Within PET-OMAD-S (machine-learned potential), ordered In0.4Ga0.6As0.8Sb0.2 (space group I-4m2, No. 119) (+2% uniaxial strain parallel to [100]) is found to have a mean atomic volume of 26.2 A^3/atom. Within r²SCAN+rVV10, intermetallic Mo5Ru3Ni2 (space group Cm, No. 8) (at a pressure of 7.5 GPa) is found to have a mean atomic volume of 13.5 A^3/atom. Pb2Nb2O7 (lead niobium oxide) (space group C2/m, No. 12) was studied in DFT (PBEsol), where its mean atomic volume equals 17.9 A^3/atom. C6F4I2 (space group P21/c) (+2% biaxial strain in the (001) plane) was studied in r²SCAN+D3(BJ), where its mean atomic volume equals 17.8 A^3/atom. Experiment gives unstrained C6F4I2 (P21/c) a volume of 17.39 Å³/atom (180 K, diffraction). CsBe4As3 (cesium beryllium arsenide) (space group P4/mmm, No. 123) (+3% uniaxial strain parallel to [001]) was studied in PET-MAD-S 1.6 (machine-learned potential), where its mean atomic volume equals 19.1 A^3/atom. CuGaSnSe4 (copper gallium tin selenide) (space group I-4, No. 82) ((001) in-plane biaxial strain of +2%) was studied in PET-OMat-S (machine-learned potential), where its mean atomic volume equals 26.5 A^3/atom. Within DFT (r2SCAN), HfCrN (hafnium chromium nitride) (space group P4/nmm, No. 129) (+1% uniaxial strain parallel to [001]) is found to have a mean atomic volume of 11.9 A^3/atom. intermetallic Ta4Mo3 (space group I4/mmm, No. 139) was studied in r²SCAN-L, where its mean atomic volume equals 17.0 A^3/atom. Within r²SCAN+D3(BJ), Zr2HfS4Se2 (space group P-3m1, No. 164) is found to have a mean atomic volume of 23.4 A^3/atom. TiPd7 (space group P-6m2) was studied in MS-B86bl, where its mean atomic volume equals 14.8 A^3/atom. Within DFT (r2SCAN), ordered Mg0.2Cd0.4Hg0.4Te (space group I-4m2, No. 119) (+2% uniaxial strain parallel to [001]) is found to have a mean atomic volume of 35.2 A^3/atom. FeCo2Ni (space group I-4m2) was studied in DFT-LDA, where its mean atomic volume equals 10.2 A^3/atom. SnInAl2Cu2Sc2 (space group Cmmm, No. 65) ((100) in-plane biaxial strain of +2.25%) was studied in hybrid DFT (HSE06), where its mean atomic volume equals 18.6 A^3/atom. CaNi2Sb2 (calcium nickel antimonide) (space group C2/m, No. 12) was studied in DFT (PBEsol), where its mean atomic volume equals 19.8 A^3/atom. CsNa2VSe4 (cesium sodium vanadium selenide) (space group I-42m, No. 121) was studied in PET-MAD-S 1.6+D3(BJ) (machine-learned potential), where its mean atomic volume equals 30.8 A^3/atom. Y3PSb2 (space group P-3m1, No. 164) ((0001) in-plane biaxial strain of +1.5%) was studied in PET-OMAD-S (machine-learned potential), where its mean atomic volume equals 26.6 A^3/atom. KPrS2 (potassium praseodymium sulfide) (space group R-3m, No. 166) ((0001) in-plane biaxial strain of +0.8%) was studied in SevenNet-l3i5 (machine-learned potential), where its mean atomic volume equals 29.0 A^3/atom. In the lab, unstrained KPrS2 (R-3m) shows a volume of 27.77 Å³/atom (302 K, diffraction). ZrMnPt2 (space group P4/mmm) was studied in DFT (PBEsol), where its mean atomic volume equals 15.5 A^3/atom. Within MACE-MPA-0 (machine-learned potential), PdCoNi2Si8 (palladium cobalt nickel silicide) (space group R-3m, No. 166) (at a pressure of 6 GPa) is found to have a mean atomic volume of 13.6 A^3/atom. Within HSE06+D3(BJ), C32H34N2O2S2 (space group P-1, No. 2) (at a pressure of 3 GPa) (remark: doubtful: the cell isn't fully relaxed) is found to have a mean atomic volume of 7.7 A^3/atom. When C32H34N2O2S2 (P-1) at ambient pressure is measured, the volume is 9.44 Å³/atom (173 K, diffraction). Within PET-OMat-S (machine-learned potential), intermetallic Ta2MoIr8Ni (space group P3m1, No. 156) is found to have a mean atomic volume of 15.5 A^3/atom. Within r²SCAN+D3(BJ)-ATM, C14H12Br4 (space group P-1) is found to have a mean atomic volume of 12.3 A^3/atom. Experimentally, it has a volume of 12.28 Å³/atom (100 K, diffraction). ZnSe (zinc selenide) (space group P42/mnm, No. 136) ((100) in-plane biaxial strain of +0.75%) was studied in Stillinger-Weber (force field), where its mean atomic volume equals 25.3 A^3/atom. When unstrained ZnSe (F-43m) is measured, the volume is 22.76 Å³/atom (diffraction). Ti6O (titanium oxide) (space group P-31c, No. 163) was studied in SevenNet-0 (machine-learned potential), where its mean atomic volume equals 15.3 A^3/atom. In experiments on Ti6O (P-31c), the volume is 15.49 Å³/atom (diffraction). SbCl5 (space group P63/mmc, No. 194) (at a pressure of 1 GPa) was studied in PET-OMAD-S+D3(BJ) (machine-learned potential), where its mean atomic volume equals 27.1 A^3/atom. In experiments on SbCl5 (P63/mmc) at ambient pressure, the volume is 32.43 Å³/atom (diffraction). Within PET-MAD-S 1.6 (machine-learned potential), chalcopyrite MgGeP2 (at a pressure of 1.5 GPa) is found to have a mean atomic volume of 21.7 A^3/atom. intermetallic Hf3Fe4Ga (space group R-3m, No. 166) was studied in DFT (r2SCAN), where its mean atomic volume equals 14.2 A^3/atom. Within DFT (PBEsol), AgMn2GaSe4 (silver manganese gallium selenide) (space group I-42m, No. 121) (remark: not the ground state) is found to have a mean atomic volume of 24.3 A^3/atom. Within DFT (PBEsol), Co5Si3 (cobalt silicide) (space group Cmmm, No. 65) is found to have a mean atomic volume of 10.2 A^3/atom. intermetallic Ru3Ag2Co7 (space group P3m1, No. 156) was studied in SevenNet-0 (machine-learned potential), where its mean atomic volume equals 13.2 A^3/atom. Within DFT (PBEsol), intermetallic Ni2Co7 (space group Immm, No. 71) ((100) in-plane biaxial strain of +2%) is found to have a mean atomic volume of 10.7 A^3/atom. Within DFT (PBEsol), intermetallic MnFeHfGa2 (space group I-4m2, No. 119) is found to have a mean atomic volume of 14.7 A^3/atom.